Computed values

formula	space group	system	functional	remark	result	measured
TiNiP	Pnma, orthorhombic	-	DFT (r2SCAN)	-	phonon-limited resistivity at 300 K along the most conductive direction (r2SCAN) 61.58 uOhm cm; resistivity anisotropy ρ$_{max}$/ρ$_{min}$ (r2SCAN) 1.95; phonon contribution to the resistivity at 77 K (Ziman formula, r2SCAN meta-GGA) 9.08 uOhm cm; r2SCAN relative temperature coefficient of the electron-phonon resistivity, d(ln ρ)/dT, at 300 K 0.391 % per K; τ$_{Drude}$ (300 K, r2SCAN) 11.9 fs; r2SCAN plasma frequency 2.20 eV	-
Bi$_{4}$Te$_{5}$	P2$_{1}$/m, monoclinic	-	r2SCAN+rVV10	-	E$_{f}$ -0.24 eV per atom	Bi4Te5 (P-3m1): formation enthalpy -149.2 kJ/mol (powder, 298 K, EMF of concentration cells)
Ba$_{5}$Ti$_{2}$Tc$_{2}$O$_{13}$	Cmcm, orthorhombic	-	DFT (r2SCAN)	-	shear modulus G 83 GPa; modulus of elasticity 211 GPa	-
Al2IrO5	Pnna	-	DFT (r2SCAN)	-	net magnetization 0.00 T; energy by which FM order is favored over the best competing order -12 meV per magnetic atom	-
HgWI$_{6}$	P-1, triclinic	-	HSE06+D3	-	theoretical band gap 0.72 eV	-
Cs$_{2}$SbCl$_{6}$	I4$_{1}$/amd, tetragonal	-	HSEsol	-	E$_{f}$ -1.50 eV per atom	-
AuZn	P31m	(10-10) surface	DFT (r2SCAN)	-	E$_{vac}$ − E$_{F}$ 4.82 eV	-
NiAs-type vanadium monotelluride	P6$_{3}$/mmc, hexagonal	-	hybrid DFT (HSE06)	-	theoretical direct band gap 1.05 eV; theoretical electronic band gap E$_{g}$ with SOC included 0.94 eV	-
TiCuSb	F-43m, cubic	-	r2SCAN+rVV10	-	maximum atomic magnetic moment μ$_{max}$ 1.19 μ_B; net magnetization 0.00 T; absolute DOS spin polarization at E$_{F}$ 0.00 %; energy by which FM order is favored over the best competing order -72.3 meV per magnetic atom	-
ZnGa$_{2}$SiN$_{4}$	Pc, monoclinic	-	DFT (r2SCAN)	-	V/N 10.8 Å³/atom	-
selenium monoxide	P1, triclinic	-	r2SCAN+rVV10	-	V/N 19.1 Å³/atom	-
cubic PbZrO3	Pm-3m	-	hybrid DFT (HSE06)	-	theoretical direct band gap 3.48 eV; theoretical electronic band gap E$_{g}$ with SOC included 3.10 eV	-
Mg$_{4}$Co$_{8}$Si$_{16}$O$_{39}$(OCN)F$_{9}$	P1, triclinic	-	r2SCAN+U+rVV10	-	V/N 14.3 Å³/atom	-
Ca2SnI3	P3m1	gap: HSE06, wavelength: 589, thickness: 500	r2SCAN+rVV10 with independent particles and HSE06's gap, where absorption reaches 1 per μm	by direct transitions alone, 0.42 eV above the indirect gap	photon energy at which the absorption coefficient reaches 1 μm⁻¹ 1.72 eV	-
CaNb$_{6}$Ga	Pm-3, cubic	-	DFT (r2SCAN)	-	magnetic moment 0.00 μB per atom	-
Nb4Mn4Fe9Os3Ge4	R3	-	r2SCAN+rVV10	-	calculated density 9.82 g/cc; signed distance to the hull of all other phases (positive above) 46 meV per atom; cohesive energy 5.49 eV per atom; density of states at the Fermi energy 0.39 per eV per atom	-